First-principles data

[r2SCAN+U] MnRb2TeO6 (P-3m1): net magnetization = 0.0 μB/atom
[DFT (PBEsol)] ThRuZnH2 (P63/mmc): cell volume per atom = 13 A^3/atom
[r2SCAN meta-GGA] AlGa7Ca4O16 (Pm): ΔH_f = -2.6 eV per atom
[r2SCAN meta-GGA] AlZn5Mg2OF15 (Pmm2): theoretical density = 4.39 g/cc, energy above the lowest-energy combination of other phases = 66 meV per atom, cohesive energy = 4.24 eV per atom
[r2SCAN meta-GGA] PdV2 (Fmmm): theoretical density = 8.38 g/cc, energy above the lowest-energy combination of other phases = 42 meV per atom, cohesive energy = 4.62 eV per atom, total DOS at the Fermi energy = 0.97 per eV per atom
[r2SCAN meta-GGA] orthorhombic AlAgO2: r2SCAN-calculated ε_inf = 3.84
[r2SCAN meta-GGA] SnHPO3 (Cc): incompressibility = 15 GPa
[r2SCAN meta-GGA] BaKHO (P4/nmm): net magnetization = 0.0 μB/atom
[r2SCAN meta-GGA] SnGaTi2C (R3m), (0001) face (remark: on the Ga side of (0001), next to Ga): dissociative adsorption barrier of gas-phase H2O (r2SCAN) = 0.20 eV, r2SCAN E_act for H2O_ads dissociation = 0.66 eV, transition-state (TS) energy for H2O splitting at the r2SCAN level = 0.2 eV, r2SCAN energy of H2O fragments coadsorbed on neighboring sites = -0.71 eV
[r2SCAN+U+rVV10] TcMoCsO7 (Pma2), (0 1 1) face: surface energy = 0.2 J m⁻²
[HSE06 hybrid DFT] CdCu2GeTeSe3 (Cm): calculated smallest direct gap = 0.79 eV, calculated E_g^SOC = 0.67 eV
[r2SCAN+rVV10] TlKCS3 (Cc): net magnetization = 0.0 μB/atom
[r2SCAN meta-GGA] TaAgBa2O5 (Cmcm): cell volume per atom = 16 A^3/atom
[DD-r2SCANH with spin-orbit coupling] Li4SrCa3Al4N8 (P1): calculated band gap E_g = 4.5 eV
[HSE06 hybrid DFT] Ba2P2S6 (P21/c): calculated band gap E_g = 4.3 eV; vs measured: band gap = 4.3 eV (powder, 295 K, UV-vis diffuse reflectance)
[r2SCAN meta-GGA] LiCu3 (P63/mmc), (0001) surface (remark: on the second side of (0001), C next to Cu, O to Cu and Li): dissociative adsorption barrier of gas-phase CO2 (r2SCAN) = 0.11 eV, r2SCAN E_act for CO2_ads dissociation = 1.01 eV, transition-state (TS) energy for CO2 splitting at the r2SCAN level = 0.11 eV, r2SCAN energy of CO2 fragments coadsorbed on neighboring sites = -0.02 eV
[r2SCAN meta-GGA] Al3MnZrSc (R3m): mean formation energy of a set of vacancies = 2.14 eV
[HSE06 hybrid DFT] BeLi2GeS4 (I-4): calculated band gap E_g = 3.9 eV
[r2SCAN meta-GGA] Al6Fe5Mn (Cmmm), (1 0 0) face: work function φ = 4.5 eV
[r2SCAN meta-GGA] WPt3 (Cm): cell volume per atom = 15 A^3/atom
[r2SCAN meta-GGA] Zr4Si5Se (Cmcm): ΔH_f = -0.9 eV per atom
[r2SCAN meta-GGA] Mn2LaSiN (Cmcm): incompressibility = 96 GPa
[r2SCAN meta-GGA] CuIr (Fd-3m), (1 1 1) face: *H2O adsorption energy ΔE from r2SCAN = -0.62 eV
[r2SCAN meta-GGA] AlZr2O8As (I-4): shear modulus μ = 93 GPa, modulus of elasticity in tension = 246 GPa